Simulation summary

ZnCu₂Sc₃ (space group P4/mmm, #123) was studied in GGA-PBEsol, where its density of states within about 0.2 eV of the Fermi energy equals 0.748 states/eV per atom, its G_VRH equals 46.88 GPa, its Young's modulus (Voigt–Reuss–Hill average) equals 120.4 GPa, its C11 equals 138.3 GPa, its C12 equals 70.10 GPa and its C13 equals 71.69 GPa.
Within LDA, Mo₇Nb (space group Im3̄m, #229) is found to have a density of states within about 0.2 eV of the Fermi energy of 0.613 states/eV per atom.
stannite Cu2ZnGeS4 (space group I-42m) was studied in HSE, where its theoretical direct band gap equals 1.703 eV. Experimentally, it has a band gap of 2.25 eV (stannite, 300 K, direct).
NbNiGe (space group P63mc) was studied in PET-OMat-S (machine-learned potential), where its G_VRH equals 77.82 GPa, its Young's modulus (Voigt–Reuss–Hill average) equals 202.1 GPa, its C11 equals 278.7 GPa, its C12 equals 125.9 GPa, its C13 equals 118.7 GPa and its C33 equals 226.3 GPa.
Within GGA-PBEsol, TaNa₃SSe₃ (space group R3m, #160) is found to have an enthalpy of formation of -0.94 eV/atom.
Within TM, LaY2Cu (space group P4/mmm) is found to have a density of states within about 0.2 eV of the Fermi energy of 1.350 states/eV per atom and a mean Fermi velocity ⟨v_F⟩ of 2.851 10⁵ m/s.
Y₂BaO₄ (space group Fd3̄m, #227) was studied in OFR2, where its theoretical direct band gap equals 3.777 eV.
CaB2GeO6 (space group R-3) was studied in HLE16, where its theoretical band gap equals 5.32 eV.
Within optB86b-vdW, B31 NiSi (+4.5% biaxial strain parallel to (001)) is found to have a volume of 12.6 Å3/atom. As measured, unstrained NiSi (Pnma) has a volume of 12.09 Å³/atom (diffraction).
HfRhCuSi2 (space group I-4m2) was studied in revTPSS, where its theoretical band gap equals 0.00 eV.
Al₃InP₂Sb₂ (space group Cm, #8) (+1% biaxial strain parallel to (001)) was studied in SevenNet-0 (machine-learned potential), where its frequency of the lowest Γ-point optical mode (negative values denote imaginary frequencies) equals 59.57 1/cm.
L12 AgPt₃ (-0.8% strain applied along the [001] axis) was studied in v2-sregTM (remark: doubtful), where its density of states within about 0.2 eV of the Fermi energy equals 0.917 states/eV per atom.
Within GGA-PBEsol, BaSrTe2 (space group R3m) is found to have an enthalpy of formation of -1.70 eV/atom.
Within GGA-PBEsol, SnGa (space group C2/m, #12) (remark: doubtful) is found to have a mean Fermi velocity ⟨v_F⟩ of 13.02 10⁵ m/s.
Within HSE12, MnCa₂TeO₆ (space group Fm3̄m, #225) (remark: not the ground state) is found to have a net magnetization of 0.50 μ_B/atom.
Within SCAN+rVV10, Cs2InAs (space group Amm2) is found to have a volume of 42.8 Å3/atom.
CsAgSnCl6 (space group P312) was studied in GGA-PBEsol, where its frequency of the lowest Γ-point optical mode (negative values denote imaginary frequencies) equals 21.18 1/cm, its average ε_∞ equals 2.861 and its long-wavelength refractive index n_∞ averaged over polarisation directions equals 1.692.
Within HSE, Pt₃Mo (space group Pmmm, #47) is found to have a frequency of the lowest Γ-point optical mode (negative values denote imaginary frequencies) of 92.47 1/cm.
CdMgSSe (space group P6₃mc, #186) was studied in HISS, where its electron band mass equals 0.19 m_0.
Within r²SCAN, PbAg₂Te₃ (space group Imm2, #44) is found to have a volumetric mass density of 6.439 g/cc, a mean nearest-neighbor separation of 2.789 Å, a unit-cell edge length a of 4.689 Å, a unit cell dimension b of 13.81 Å, a length of lattice vector c of 6.418 Å and an average distance from the Ag site to its 4 nearest neighbors of 2.776 Å.
ZnN₆ (space group P2₁/c, #14) (under biaxial strain of +1.5% in the (100) plane, other dimensions fixed) was studied in HSE12s, where its theoretical band gap equals 5.09 eV.
cubic perovskite MgCsCl₃ was studied in GGA-PBEsol (remark: without LO-TO splitting), where its highest optical phonon frequency at Γ equals 247 1/cm.
SnInCuMg (space group P3m1, #156) was studied in SOGGA, where its volume equals 21.4 Å3/atom.
IrMoTaTi (space group F4̄3m, #216) was studied in rMS-RPBEl, where its density of states within about 0.2 eV of the Fermi energy equals 0.267 states/eV per atom and its mean Fermi velocity ⟨v_F⟩ equals 4.672 10⁵ m/s.